DFT results

According to PET-OMat-S (machine-learned potential), tetragonal Au3 Li1 Y4 [P4/mmm, #123] (+1.2% biaxial strain in the (001) plane) has a lowest optical phonon at the zone centre (negative if imaginary) of 33.18 cm⁻¹.
According to PET-MAD-S 1.6 (machine-learned potential), baddeleyite-type titanium dioxide (+3% biaxial strain in the (001) plane) (remark: doubtful) has a lowest optical phonon at the zone centre (negative if imaginary) of 87.80 cm⁻¹.
At the AM05 level, trigonal Al3 C4 Si2 Zr3 [P-3m1, #164] shows a volume of 13.4 Å³ per atom.
According to PET-OMat-S (machine-learned potential), rhombohedral ordered Mg0.25Hg0.75Se0.25Te0.75 [R3m, #160] (+1.6% biaxial strain in the (0001) plane, other dimensions held) has a lowest optical phonon at the zone centre (negative if imaginary) of 18.82 cm⁻¹.
At the PBEsol+D3(BJ) level, tetragonal Al1 B1 Ga2 P4 [I-42m, #121] (remark: doubtful: it includes the strain energy of another functional's geometry) shows an energy of formation of -0.33 eV per atom.
According to HSE, germanium-III (+1.5% biaxial strain in the (001) plane) has a volume of 21.2 Å³ per atom. Measurements on unstrained Ge (P43212) find a volume of 20.45 Å³/atom (diffraction).
At the GGA-PBEsol level, tetragonal N1 O2 Sr1 Ta1 [P4mm, #99] shows a volume of 13.3 Å³ per atom.
According to RS-DDH, NaAg2AlCl6 [R3] has a theoretical smallest direct gap of 5.564 eV.
According to AM05, cubic Ag1 Li1 Zn2 [Fm-3m, #225] has a theoretical band gap of 0.00 eV.
At the r2SCAN+D3(BJ)-ATM level, Rb3Sc3TeSe5 [Cm] (remark: doubtful) shows a mean electron mass of 0.67 electron masses.
At the PBEsol+U level, tetragonal Ag1 O4 Sb1 Zn1 [I-4, #82] shows a theoretical smallest direct gap of 0.600 eV.
At the vdW-DF2 level, CaF2-type nickel disilicide (+3% uniaxial strain along [110], other dimensions held) (remark: without LO-TO splitting) shows a top optical phonon of 263 cm⁻¹.